Relaxed structures from a DFT study of W on Al's site in LaAlO3 (R-3c)

They can include metastable forms and reference structures, such as a clean host or a free molecule. Learned potentials proposed many of the starting structures, and made any amorphous part.

A periodic cell (Al39La40O120W, atomic moments summing to 2.8 μB), relaxed in r2SCAN:
200
Lattice="-2.6844 -4.6495 13.1107 8.0532 7.7492 8.7405 -13.4219 1.5498 4.3702" pbc="T T T"
W 0 0 0
O 1.446 2.411 3.232
La 0.006 -0.008 3.313
O -1.248 2.14 3.265
O -2.848 -0.065 3.388
Al -2.689 1.549 4.374
Al -8.047 1.555 4.369
O 2.799 3.147 5.402
O -2.551 3.151 5.391
La -2.687 -1.546 5.467
O -6.817 0.695 5.539
O -1.442 0.695 5.53
O -9.498 0.946 5.451
O 1.244 0.938 5.464
O -4.135 0.975 5.475
La -5.374 3.11 5.464
La 0 3.101 5.47
Al -5.367 0.004 6.557
Al 0 -0.001 6.563
Al -2.684 4.649 6.555
Al 2.679 4.645 6.554
O -9.264 -0.705 7.567
O -3.907 -0.681 7.555
La -2.683 1.547 7.643
La -8.048 1.552 7.649
O -9.302 3.713 7.645
O -3.934 3.697 7.63
O 1.431 3.71 7.644
O -6.618 3.946 7.585
O 4.115 3.944 7.588
O -1.251 3.952 7.592
La 5.343 6.177 7.644
O -6.596 -0.954 7.656
O -1.24 -0.94 7.655
O -10.822 1.493 7.742
O -5.493 1.499 7.727
O -0.118 1.506 7.711
O 2.572 6.15 7.709
Al -8.053 -1.55 8.741
Al -2.692 -1.541 8.732
Al -10.734 3.101 8.749
Al -5.368 3.101 8.736
Al 0 3.098 8.739
O -5.237 4.7 9.735
O -4.169 -2.122 9.777
O -13.308 0.044 9.774
La -10.738 0.007 9.845
La -5.381 0.017 9.826
La -0.006 0.015 9.831
O -7.944 0.058 9.757
O -2.576 0.051 9.767
O -6.802 2.502 9.849
O -1.43 2.486 9.836
La -8.063 4.649 9.833
La -2.681 4.645 9.825
La 2.677 4.646 9.833
O 0.117 4.689 9.77
O 1.223 7.142 9.814
O -1.456 -2.403 9.903
O 1.249 2.245 9.89
O -9.488 2.266 9.914
O -4.117 2.262 9.896
O -1.448 6.885 9.902
O 3.872 6.871 9.926
O 6.471 7.179 9.899
Al -5.403 -3.073 10.893
Al 2.685 1.55 10.926
Al -8.057 1.551 10.931
Al -2.683 1.556 10.922
Al -5.374 6.154 10.9
Al 0.006 6.195 10.919
Al 5.331 6.184 10.951
O -3.953 -3.71 11.822
O -1.25 0.841 11.948
O -3.923 5.464 11.94
O 1.446 5.504 11.947
La -8.058 -1.55 12.019
La -2.683 -1.508 12.002
O -9.304 0.593 12.013
O -3.941 0.626 12.014
O 1.433 0.604 12.003
O -11.978 0.857 11.952
O -6.622 0.851 11.953
La -10.733 3.096 12.023
La -5.364 3.083 12.018
La 0.003 3.096 12.018
O -6.632 5.187 11.975
O 4.13 5.224 12.023
O -1.238 5.261 12.02
La -2.648 7.706 12.008
La 2.677 7.746 12.025
O -10.862 -1.604 12.093
O -5.496 -1.578 12.079
O -0.125 -1.596 12.097
O -8.19 3.029 12.112
O -2.78 3.045 12.089
O 2.554 3.048 12.087
O -5.548 7.55 12.081
O -0.11 7.703 12.079
Al -10.739 0.003 13.112
Al -5.378 0.01 13.112
Al 0.001 0.012 13.113
Al -8.054 4.638 13.109
Al -2.675 4.64 13.11
Al 2.685 4.646 13.109
O -7.943 -3.054 14.143
O -2.505 -2.9 14.14
O -10.607 1.601 14.134
O -5.274 1.605 14.133
O 0.137 1.62 14.11
O -7.929 6.245 14.125
O -2.557 6.227 14.142
O 2.809 6.253 14.128
La -10.731 -3.097 14.196
La -5.405 -3.057 14.214
O -12.183 -0.575 14.199
O -6.815 -0.612 14.201
O -1.422 -0.537 14.247
La -8.055 1.555 14.204
La -2.69 1.567 14.204
La 2.68 1.552 14.198
O -9.486 4.045 14.218
O -4.112 4.024 14.208
O 1.251 4.056 14.209
La -5.37 6.158 14.219
La 0.006 6.199 14.204
O -9.499 -0.855 14.275
O -4.13 -0.815 14.282
O -6.803 3.809 14.275
O -1.431 3.798 14.269
O 3.925 3.791 14.269
O -4.1 8.359 14.399
Al -13.384 -1.535 15.271
Al -8.059 -1.545 15.303
Al -2.679 -1.505 15.322
Al -5.37 3.093 15.299
Al 0.004 3.098 15.291
Al -2.65 7.722 15.329
O -14.524 -2.529 16.324
O -11.925 -2.222 16.295
O -6.605 -2.237 16.32
O -9.302 2.404 16.332
O -3.937 2.387 16.326
O 1.435 2.383 16.308
O -6.598 7.052 16.318
O -9.276 -2.493 16.408
La -10.73 0.003 16.388
La -5.372 0.005 16.395
La 0.009 0 16.389
O -1.252 2.147 16.373
O -6.623 2.163 16.386
La -8.046 4.633 16.391
La -2.673 4.631 16.396
La 2.683 4.641 16.377
O 5.254 4.605 16.447
O -3.885 6.771 16.445
O -2.816 -0.051 16.486
O -8.17 -0.039 16.451
O -5.477 4.598 16.456
O -0.109 4.591 16.465
Al -2.685 1.548 17.486
Al 2.68 1.548 17.473
Al -8.053 1.551 17.483
Al -5.361 6.19 17.489
O -10.625 -1.501 18.513
O -7.935 3.143 18.512
O -2.56 3.15 18.494
O 2.769 3.156 18.48
La -13.395 -1.526 18.578
O -12.168 0.706 18.634
O -6.802 0.697 18.63
O -1.435 0.703 18.637
O -9.484 0.939 18.578
O 1.249 0.936 18.577
O -4.119 0.951 18.592
La -5.369 3.1 18.582
La -0.005 3.097 18.573
O -6.813 5.589 18.566
O -1.457 5.604 18.565
O -4.146 5.33 18.667
O 1.211 5.354 18.655
Al -10.732 0.004 19.668
Al -8.053 4.65 19.659
Al -2.686 4.645 19.665
O -3.918 3.674 20.747
O -6.612 3.954 20.692
O -1.236 3.955 20.682
O -10.852 1.502 20.82
La -8.052 1.549 20.751
O -5.502 1.497 20.832
La -2.678 1.54 20.758
O -9.297 3.712 20.757
O 1.445 3.704 20.771
La -5.367 6.196 20.755
Al -5.363 3.1 21.848
Al -0.006 3.094 21.853
O -5.205 4.715 22.834
La -8.058 4.658 22.909
O -9.499 2.238 22.99
O -6.805 2.51 22.956

A periodic cell (Al15La16O48W, charge +2, atomic moments summing to 0.9 μB), relaxed in r2SCAN with forces of up to 0.18 eV/Å left:
80
Lattice="-5.3688 3.0997 8.7405 -5.3688 -3.0997 -8.7405 0 -6.1993 8.7405" pbc="T T T"
La -5.386 -3.101 -5.363
O -5.24 -4.612 -3.345
O -6.703 -2.35 -3.305
O -4.031 -2.223 -3.188
Al -5.378 -3.113 -2.19
O -6.744 -4.002 -1.211
La -5.365 -6.112 -1.127
O -4.06 -3.878 -1.066
La -7.973 -1.623 -1.143
La -2.79 -1.617 -1.127
O -5.488 -1.628 -1.016
Al -2.694 -4.662 -0.005
Al -5.378 -0.013 -0.005
O -5.142 -7.626 0.999
O -6.692 -5.464 1.038
O -7.915 -3.058 1.016
O -2.52 -3.024 0.981
O -9.377 -0.826 1.033
La -5.381 -3.116 1.111
O -4.018 -0.792 1.063
O -4.008 -5.257 1.227
O -6.717 -0.662 1.189
O -1.371 -0.595 1.302
Al -5.374 -6.173 2.202
Al -8.033 -1.582 2.202
Al -2.726 -1.573 2.21
O -6.73 -7.149 3.134
O -9.434 -2.452 3.146
O -4.068 -2.493 3.146
O -4.052 -6.942 3.325
La -2.711 -4.657 3.283
La -8.053 -4.65 3.278
O -6.74 -2.311 3.327
O -1.383 -2.325 3.32
O -8.232 -0.059 3.316
La -5.377 -0.034 3.278
O -5.556 -4.714 3.366
O -2.873 -0.086 3.396
Al -5.378 -3.113 4.367
Al -0.009 -3.113 4.365
Al -8.063 1.534 4.364
Al -2.694 1.536 4.365
O -7.887 -6.14 5.336
O -2.528 -6.168 5.411
O -9.373 -3.902 5.412
O -4.017 -3.917 5.408
La -2.708 -1.576 5.447
O -5.201 -1.512 5.368
O -6.705 0.716 5.404
La -5.381 -6.195 5.452
La -8.044 -1.565 5.452
O -1.32 -3.772 5.588
O -6.691 -3.736 5.583
O -4.026 0.926 5.598
Al -8.033 -4.653 6.523
Al -2.72 -4.647 6.527
Al -5.385 -0.051 6.529
O -9.383 -5.633 7.433
O -4.039 -5.565 7.539
O -6.746 -0.97 7.506
La -5.377 -3.11 7.622
O -6.738 -5.437 7.665
O -1.378 -5.399 7.701
O -2.839 -3.173 7.716
O -4.064 -0.764 7.69
O -5.61 1.397 7.733
O -8.235 -3.201 7.752
Al -2.695 -1.564 8.736
W -5.379 3.083 8.736
O -5.267 -4.598 9.746
O -6.697 -2.346 9.799
La -7.959 -4.61 9.855
La -2.783 -4.606 9.88
O -4.014 -2.226 9.942
La -5.386 -0.111 9.858
Al -5.38 -3.112 10.921
O -6.728 -4.003 11.918
O -4.057 -3.875 12.039
O -5.518 -1.614 12.078
La -5.38 -3.126 14.099

A periodic cell (Al39La40O120W, charge +2, atomic moments summing to 0.9 μB), relaxed in r2SCAN:
200
Lattice="-2.6844 -4.6495 13.1107 8.0532 7.7492 8.7405 -13.4219 1.5498 4.3702" pbc="T T T"
O -1.3 2.16 3.217
O -2.893 -0.032 3.337
O 1.384 2.447 3.301
La -0.019 0.002 3.392
Al -2.698 1.548 4.383
Al -8.055 1.553 4.369
O -1.393 0.663 5.446
O -2.509 3.122 5.426
O 2.85 3.112 5.436
O -6.77 0.671 5.451
O -9.469 0.92 5.494
O -4.081 0.935 5.529
O 1.282 0.913 5.5
La -5.373 3.101 5.467
La -0.005 3.11 5.474
Al 2.665 4.634 6.548
Al -5.373 0.001 6.561
Al -0.006 -0.001 6.575
Al -2.688 4.648 6.555
O -6.669 -0.928 7.599
O -1.301 -0.923 7.606
O -10.936 1.535 7.648
La -2.692 1.546 7.65
O -9.352 3.734 7.599
O -3.984 3.717 7.591
O 1.379 3.73 7.599
La 5.262 6.136 7.622
O -9.346 -0.663 7.674
O -3.985 -0.676 7.675
La -8.046 1.546 7.656
O -5.551 1.523 7.687
O -0.174 1.528 7.677
O -6.666 3.977 7.667
O -1.301 3.98 7.667
O 4.061 3.966 7.664
O 2.532 6.173 7.67
Al -2.683 -1.552 8.744
Al -10.746 3.101 8.738
Al -5.368 3.095 8.739
Al -0.004 3.097 8.739
W 8.05 7.748 8.74
O -1.388 -2.442 9.819
O -13.257 0.022 9.805
La -10.732 -0.002 9.842
O -7.876 0.016 9.804
La -5.373 0.004 9.824
O -2.516 0.014 9.82
La 0.01 0.013 9.826
O -9.449 2.208 9.801
O -4.073 2.212 9.81
O 1.297 2.219 9.81
La -8.058 4.635 9.825
La -2.678 4.636 9.816
La 2.67 4.636 9.841
O -5.182 4.662 9.791
O 0.164 4.663 9.806
O -1.391 6.868 9.819
O 3.969 6.861 9.823
O -4.067 -2.187 9.896
O -6.76 2.47 9.888
O -1.386 2.466 9.879
O 1.293 7.11 9.869
O 6.608 7.166 9.95
Al -5.402 -3.082 10.901
Al -8.06 1.543 10.926
Al 2.681 1.547 10.926
Al -2.685 1.57 10.919
Al -5.377 6.156 10.901
Al 0.016 6.187 10.914
Al 5.328 6.182 10.954
O -3.974 -3.747 12.043
O -10.913 -1.579 12.05
O -5.536 -1.578 12.046
La -13.417 -1.545 12.004
La -8.064 -1.543 12.012
La -2.665 -1.431 11.989
O -9.358 0.616 11.959
O -3.987 0.644 11.973
O 1.38 0.62 11.96
O -12.036 0.879 12.033
O -6.671 0.872 12.042
O -1.308 0.874 12.036
La -10.745 3.095 12.017
La -5.373 3.075 12.009
O -2.853 3.089 12.038
La -0.005 3.101 12.02
O -6.674 5.234 11.954
O -1.306 5.3 11.968
O 4.063 5.253 11.971
O -3.991 5.543 12.044
O 1.384 5.522 12.037
O -5.619 7.655 12.049
La -2.595 7.682 11.96
O -0.153 7.728 12.038
La 2.659 7.744 12.031
O -0.182 -1.579 12.06
O -8.244 3.06 12.055
O 2.501 3.07 12.054
Al -10.738 0.003 13.109
Al -5.373 -0.003 13.114
Al 0.003 0.015 13.115
Al -8.063 4.631 13.106
Al -2.686 4.65 13.107
Al 2.679 4.644 13.112
La -10.719 -3.097 14.188
O -7.906 -3.082 14.183
O -2.44 -3.009 14.173
O -9.442 -0.875 14.182
O -4.066 -0.896 14.176
La -8.054 1.547 14.201
O -10.561 1.576 14.166
O -5.205 1.557 14.183
La -2.685 1.571 14.214
O 0.185 1.586 14.165
La 2.686 1.552 14.204
O -6.751 3.772 14.184
O -1.389 3.773 14.18
O 3.976 3.767 14.187
O -4.073 4.002 14.248
La -5.394 6.077 14.233
O -7.877 6.225 14.161
O -2.522 6.224 14.174
La 0.008 6.19 14.209
O 2.853 6.225 14.171
La 5.355 6.193 14.217
O -4.085 8.392 14.178
La -5.463 -3.034 14.26
O -6.753 -0.654 14.254
O -12.12 -0.609 14.25
O -1.385 -0.589 14.268
O -9.44 4.025 14.26
O 1.298 4.031 14.261
Al -13.387 -1.536 15.266
Al -8.075 -1.541 15.306
Al -2.683 -1.51 15.32
Al -5.374 3.076 15.302
Al 0.002 3.103 15.295
Al -2.657 7.728 15.32
O -14.668 -2.521 16.27
O -6.672 2.179 16.343
O -1.298 2.175 16.334
O -3.991 6.833 16.326
O -9.354 -2.462 16.351
O -12.029 -2.215 16.398
O -6.671 -2.223 16.403
La -10.729 0.011 16.381
O -8.225 -0.017 16.415
La -5.384 0.009 16.405
O -2.879 -0.014 16.429
La -0.001 0.013 16.397
O -9.357 2.426 16.41
O -3.985 2.434 16.411
O 1.391 2.439 16.419
La -8.069 4.629 16.393
O -5.544 4.632 16.401
La -2.685 4.641 16.397
O -0.182 4.629 16.417
La 2.674 4.649 16.379
O 5.198 4.624 16.416
O -6.671 7.089 16.401
Al -8.056 1.548 17.482
Al 2.688 1.546 17.483
Al -2.691 1.552 17.482
Al -5.376 6.198 17.476
Al -0.003 6.197 17.481
O -10.591 -1.526 18.55
O -7.886 3.119 18.543
O -2.507 3.123 18.535
O -4.075 5.321 18.547
O 1.287 5.309 18.547
La -13.323 -1.492 18.598
O -12.119 0.68 18.556
O -6.759 0.665 18.554
O -1.393 0.67 18.555
O -9.439 0.916 18.622
O -4.076 0.929 18.629
O 1.293 0.913 18.621
La -5.368 3.1 18.573
La -0.013 3.102 18.564
O 2.876 3.112 18.573
O -6.761 5.57 18.612
O -1.391 5.574 18.622
Al -8.053 4.648 19.646
Al -10.724 0.012 19.673
Al -2.686 4.645 19.66
La -8.053 1.537 20.746
O -9.34 3.732 20.721
O -3.978 3.711 20.694
O 1.41 3.726 20.728
O -10.908 1.534 20.785
O -5.551 1.524 20.795
La -2.686 1.545 20.756
O -6.665 3.984 20.772
O -1.288 3.977 20.769
Al -5.361 3.098 21.838
Al -0.004 3.093 21.852
La -8.04 4.644 22.827
O -9.444 2.199 22.92
O -5.166 4.678 22.884
O -6.76 2.487 23.003

A periodic cell (Al15La16O48W, charge +3), relaxed in HSE06:
80
Lattice="-5.3688 3.0997 8.7405 -5.3688 -3.0997 -8.7405 0 -6.1993 8.7405" pbc="T T T"
La -5.37 -3.098 -5.325
Al -2.685 -1.55 -4.369
O -5.219 -4.64 -3.281
O -6.775 -2.442 -3.274
O -4.097 -2.196 -3.265
Al -5.369 -3.1 -2.186
La -5.353 -6.057 -1.138
O -6.66 -3.975 -1.109
O -3.979 -3.788 -1.098
La -7.94 -1.637 -1.135
O -5.479 -1.563 -1.086
La -2.821 -1.607 -1.135
Al -2.685 -4.65 0.001
Al -5.37 0 0.001
W -0.001 -0.001 0.001
O -2.509 -3.052 1.05
O -5.149 -7.754 1.075
O -6.76 -5.581 1.062
O -4.091 -5.272 1.123
O -7.891 -3.102 1.101
La -5.369 -3.098 1.13
O -9.509 -0.945 1.088
O -4.111 -0.894 1.114
O -6.822 -0.639 1.073
O -1.431 -0.569 1.105
Al -5.367 -6.159 2.214
Al -8.019 -1.573 2.214
Al -2.722 -1.568 2.215
O -6.635 -7.143 3.234
O -1.251 -2.179 3.249
O -3.959 -6.837 3.29
O -5.557 -4.65 3.294
La -8.041 -4.632 3.292
La -2.707 -4.649 3.293
O -9.312 -2.47 3.278
O -3.949 -2.497 3.271
O -6.618 -2.18 3.284
O -8.237 -0.001 3.257
La -5.361 -0.022 3.292
O -2.856 -0.019 3.303
Al -5.37 -3.1 4.371
Al -0.001 -3.1 4.371
Al -2.685 1.55 4.371
O -7.883 -6.181 5.439
La -8.032 -1.55 5.449
O -5.182 -1.549 5.448
La -5.378 -6.179 5.45
O -2.503 -6.199 5.485
O -9.488 -4.021 5.493
O -4.121 -4.02 5.459
O -6.79 -3.703 5.471
O -1.427 -3.73 5.464
La -2.698 -1.567 5.45
O -6.78 0.637 5.453
O -4.105 0.943 5.508
Al -8.017 -4.632 6.527
Al -2.72 -4.627 6.528
Al -5.372 -0.041 6.528
O -9.309 -5.63 7.638
O -6.628 -5.305 7.628
La -5.37 -3.1 7.612
O -2.848 -3.098 7.642
O -6.649 -0.928 7.619
O -3.918 -5.561 7.67
O -1.23 -5.255 7.655
O -8.23 -3.148 7.693
O -3.979 -0.618 7.681
O -5.59 1.554 7.667
Al -2.685 -1.55 8.741
O -5.261 -4.637 9.828
O -6.76 -2.412 9.84
La -7.919 -4.594 9.877
La -2.8 -4.563 9.877
O -4.079 -2.225 9.851
La -5.386 -0.142 9.879
Al -5.37 -3.1 10.929
O -6.643 -4.004 12.007
O -3.964 -3.758 12.017
O -5.52 -1.559 12.024
La -5.369 -3.102 14.068

A periodic cell (Al15La16O48W, charge +2, net moment 1 μB), relaxed in HSE06 with forces of up to 0.12 eV/Å left:
80
Lattice="-5.3688 3.0997 8.7405 -5.3688 -3.0997 -8.7405 0 -6.1993 8.7405" pbc="T T T"
La -5.387 -3.099 -5.363
Al -2.687 -1.554 -4.371
O -5.21 -4.639 -3.292
O -6.776 -2.447 -3.278
O -4.098 -2.189 -3.264
Al -5.367 -3.103 -2.19
La -5.348 -6.081 -1.118
O -6.656 -3.995 -1.117
O -3.976 -3.788 -1.102
La -7.966 -1.626 -1.137
O -5.496 -1.568 -1.085
La -2.788 -1.605 -1.115
Al -2.687 -4.653 -0.001
Al -5.371 -0.004 0
W -0.003 -0.005 -0.001
O -2.5 -3.059 1.039
O -5.109 -7.688 1.08
O -6.769 -5.573 1.066
O -4.091 -5.234 1.137
O -7.883 -3.098 1.09
La -5.374 -3.098 1.126
O -9.512 -0.954 1.083
O -4.14 -0.911 1.125
O -6.837 -0.624 1.065
O -1.49 -0.554 1.152
Al -5.365 -6.17 2.205
Al -8.03 -1.571 2.204
Al -2.719 -1.563 2.207
O -6.641 -7.155 3.232
O -3.956 -6.818 3.308
O -5.576 -4.659 3.299
La -2.699 -4.655 3.292
La -8.048 -4.64 3.287
O -9.315 -2.484 3.265
O -3.946 -2.518 3.263
O -6.62 -2.173 3.279
O -1.258 -2.189 3.256
O -8.261 -0.003 3.25
La -5.37 -0.017 3.287
O -2.885 -0.032 3.33
Al -5.371 -3.103 4.369
Al -0.002 -3.103 4.37
Al -2.687 1.546 4.37
O -7.858 -6.175 5.41
La -8.043 -1.552 5.448
O -5.165 -1.548 5.439
O -6.785 0.61 5.43
La -5.373 -6.19 5.451
O -2.481 -6.204 5.489
O -9.485 -4.018 5.483
O -4.122 -4.033 5.461
O -6.796 -3.689 5.476
O -1.427 -3.723 5.474
La -2.693 -1.566 5.452
O -4.101 0.948 5.507
Al -8.023 -4.644 6.532
Al -2.712 -4.636 6.535
Al -5.377 -0.037 6.534
O -9.253 -5.653 7.587
O -6.601 -5.295 7.614
La -5.369 -3.108 7.614
O -2.859 -3.109 7.65
O -6.651 -0.973 7.602
O -3.905 -5.582 7.674
O -1.23 -5.253 7.656
O -8.242 -3.149 7.701
O -3.973 -0.634 7.673
O -5.632 1.481 7.658
Al -2.686 -1.553 8.74
O -5.246 -4.638 9.823
O -6.766 -2.419 9.841
La -7.953 -4.602 9.855
La -2.776 -4.582 9.876
O -4.086 -2.211 9.857
La -5.394 -0.124 9.856
Al -5.375 -3.104 10.93
O -6.644 -4.018 12.004
O -3.966 -3.759 12.018
O -5.531 -1.567 12.031
La -5.355 -3.108 14.103

A periodic cell (Al15La16O48W, charge +1, net moment 2 μB), relaxed in HSE06:
80
Lattice="-5.3688 3.0997 8.7405 -5.3688 -3.0997 -8.7405 0 -6.1993 8.7405" pbc="T T T"
La -5.38 -3.086 -5.412
Al -2.685 -1.55 -4.369
O -5.205 -4.633 -3.294
O -6.771 -2.446 -3.286
O -4.091 -2.182 -3.259
Al -5.363 -3.097 -2.192
La -5.359 -6.101 -1.096
O -6.654 -3.994 -1.121
O -3.966 -3.766 -1.097
La -7.982 -1.62 -1.113
O -5.511 -1.561 -1.086
La -2.752 -1.586 -1.108
Al -2.685 -4.65 0.001
Al -5.37 0 0.001
W -0.001 0.001 0.001
O -2.479 -3.051 1.035
O -5.078 -7.632 1.113
O -6.775 -5.574 1.057
O -7.847 -3.123 1.11
La -5.369 -3.093 1.119
O -9.47 -1.057 1.086
O -4.136 -0.916 1.121
O -6.822 -0.621 1.075
O -4.085 -5.199 1.154
O -1.491 -0.549 1.168
Al -5.362 -6.16 2.206
Al -8.035 -1.572 2.201
Al -2.712 -1.558 2.205
O -6.645 -7.15 3.231
O -8.272 0.009 3.246
O -3.954 -6.785 3.338
La -8.054 -4.649 3.287
O -5.595 -4.648 3.297
La -2.683 -4.65 3.292
O -9.295 -2.498 3.291
O -3.938 -2.523 3.26
O -1.243 -2.175 3.251
O -6.613 -2.149 3.289
La -5.366 -0.001 3.286
O -2.89 -0.032 3.334
Al -5.37 -3.1 4.371
Al -0.001 -3.1 4.371
Al -2.685 1.55 4.371
O -7.848 -6.168 5.409
La -8.056 -1.551 5.449
O -5.144 -1.552 5.445
O -6.785 0.586 5.404
La -5.372 -6.199 5.457
O -2.466 -6.209 5.496
O -4.127 -4.05 5.453
O -9.496 -4.024 5.491
O -6.801 -3.677 5.483
O -1.444 -3.703 5.451
La -2.684 -1.553 5.456
O -4.093 0.949 5.512
Al -8.027 -4.642 6.537
Al -2.704 -4.628 6.541
Al -5.377 -0.041 6.536
O -9.248 -5.651 7.575
O -6.603 -5.283 7.622
La -5.371 -3.106 7.626
O -2.894 -3.077 7.631
O -6.655 -1 7.587
O -5.662 1.432 7.63
O -3.918 -5.578 7.667
O -1.27 -5.144 7.656
O -8.261 -3.149 7.707
O -3.963 -0.625 7.684
Al -2.685 -1.551 8.741
La -7.989 -4.613 9.85
O -5.229 -4.64 9.829
O -6.773 -2.435 9.84
La -5.382 -0.101 9.838
La -2.758 -4.577 9.855
O -4.085 -2.206 9.863
Al -5.376 -3.103 10.934
O -6.647 -4.019 12.001
O -3.969 -3.754 12.028
O -5.534 -1.567 12.037
La -5.357 -3.114 14.154

A periodic cell (Al15La16O48W, net moment 3 μB), relaxed in HSE06 with forces of up to 0.18 eV/Å left:
80
Lattice="-5.3688 3.0997 8.7405 -5.3688 -3.0997 -8.7405 0 -6.1993 8.7405" pbc="T T T"
La -5.375 -3.094 -5.453
Al -2.685 -1.55 -4.369
O -5.204 -4.635 -3.292
O -6.773 -2.446 -3.284
O -4.087 -2.181 -3.249
Al -5.368 -3.1 -2.19
La -5.364 -6.139 -1.097
O -6.653 -4.012 -1.124
O -3.966 -3.757 -1.089
La -8.006 -1.59 -1.091
O -5.525 -1.564 -1.081
La -2.743 -1.57 -1.095
Al -2.685 -4.65 0.001
Al -5.37 0 0.001
W -0.001 0 0.001
O -6.773 -5.598 1.044
O -2.476 -3.055 1.035
O -5.049 -7.635 1.143
O -7.819 -3.137 1.123
La -5.368 -3.101 1.105
O -9.446 -1.09 1.143
O -4.162 -0.931 1.13
O -6.815 -0.61 1.081
O -4.081 -5.194 1.165
O -1.563 -0.536 1.199
Al -5.361 -6.165 2.208
Al -8.029 -1.576 2.209
Al -2.717 -1.557 2.209
O -6.649 -7.169 3.218
La -8.069 -4.662 3.281
O -5.614 -4.652 3.296
La -2.665 -4.659 3.288
O -9.274 -2.514 3.318
O -3.933 -2.542 3.257
O -1.234 -2.174 3.25
O -6.601 -2.136 3.293
O -8.269 0.01 3.258
La -5.372 0.02 3.283
O -3.957 -6.775 3.353
O -2.918 -0.046 3.365
Al -5.37 -3.1 4.371
Al -0.001 -3.1 4.371
Al -2.685 1.55 4.371
O -7.821 -6.154 5.378
O -1.466 -3.685 5.425
O -5.125 -1.548 5.447
O -6.782 0.575 5.389
La -5.366 -6.22 5.46
O -2.47 -6.21 5.485
O -4.139 -4.063 5.45
O -9.506 -4.026 5.492
O -6.806 -3.659 5.486
La -8.074 -1.542 5.455
La -2.669 -1.537 5.461
O -4.091 0.969 5.525
Al -8.023 -4.642 6.533
Al -2.711 -4.624 6.534
Al -5.379 -0.035 6.534
O -9.176 -5.664 7.544
O -6.577 -5.269 7.613
O -1.293 -5.11 7.599
La -5.373 -3.098 7.638
O -2.92 -3.063 7.619
O -6.658 -1.005 7.577
O -5.69 1.435 7.599
O -3.925 -5.588 7.662
O -8.264 -3.145 7.708
O -3.967 -0.602 7.698
Al -2.685 -1.55 8.741
La -7.998 -4.629 9.837
O -5.215 -4.636 9.823
La -2.733 -4.612 9.833
O -6.774 -2.443 9.832
La -5.375 -0.061 9.839
O -4.086 -2.189 9.866
Al -5.371 -3.1 10.932
O -6.652 -4.019 11.991
O -3.966 -3.754 12.026
O -5.535 -1.565 12.034
La -5.365 -3.106 14.194

A periodic cell (Al15La16O48W, charge -1, net moment 2 μB), relaxed in HSE06:
80
Lattice="-5.3688 3.0997 8.7405 -5.3688 -3.0997 -8.7405 0 -6.1993 8.7405" pbc="T T T"
La -5.385 -3.087 -5.654
Al -2.685 -1.55 -4.369
O -5.214 -4.651 -3.286
O -6.776 -2.441 -3.29
O -4.076 -2.191 -3.261
Al -5.365 -3.099 -2.221
La -5.363 -6.136 -1.072
O -6.651 -3.997 -1.122
O -3.966 -3.756 -1.096
La -8.003 -1.595 -1.066
O -5.513 -1.556 -1.102
La -2.743 -1.565 -1.068
Al -2.685 -4.65 0.001
Al -5.37 0 0.001
W -0.001 0 0.001
O -6.777 -5.597 1.03
O -2.484 -3.068 1.034
O -5.039 -7.571 1.111
La -5.368 -3.102 1.106
O -9.391 -1.164 1.072
O -4.204 -0.953 1.148
O -6.814 -0.621 1.056
O -1.664 -0.559 1.109
O -4.081 -5.172 1.17
O -7.794 -3.169 1.153
Al -5.361 -6.143 2.205
Al -8.016 -1.586 2.202
Al -2.735 -1.565 2.201
O -6.651 -7.147 3.215
O -1.227 -2.168 3.221
O -8.271 0.024 3.216
La -8.09 -4.68 3.294
La -2.641 -4.664 3.298
O -5.632 -4.637 3.283
O -3.918 -2.551 3.271
O -9.26 -2.513 3.328
O -6.585 -2.107 3.296
La -5.374 0.047 3.29
O -2.913 -0.041 3.348
O -3.957 -6.755 3.361
Al -5.37 -3.1 4.371
Al -0.001 -3.1 4.371
Al -2.685 1.55 4.371
O -7.826 -6.159 5.394
O -4.154 -4.092 5.446
O -1.479 -3.687 5.414
La -8.098 -1.535 5.445
La -2.649 -1.521 5.448
O -6.782 0.555 5.382
La -5.365 -6.246 5.453
O -2.468 -6.224 5.526
O -9.512 -4.031 5.521
O -6.821 -3.648 5.471
O -5.107 -1.563 5.46
O -4.088 0.946 5.528
Al -8.005 -4.635 6.541
Al -2.724 -4.614 6.54
Al -5.379 -0.057 6.537
O -9.075 -5.641 7.633
O -6.535 -5.247 7.594
La -5.37 -3.099 7.637
O -2.945 -3.03 7.589
O -6.658 -1.029 7.573
O -5.701 1.371 7.631
O -3.925 -5.579 7.687
O -1.349 -5.036 7.67
O -8.256 -3.132 7.709
O -3.962 -0.603 7.712
Al -2.685 -1.55 8.741
La -7.997 -4.636 9.811
O -5.227 -4.644 9.844
La -2.737 -4.603 9.808
O -6.773 -2.444 9.838
La -5.377 -0.063 9.815
O -4.088 -2.203 9.864
Al -5.374 -3.101 10.963
O -6.664 -4.009 12.003
O -3.963 -3.759 12.032
O -5.525 -1.549 12.028
La -5.354 -3.114 14.396
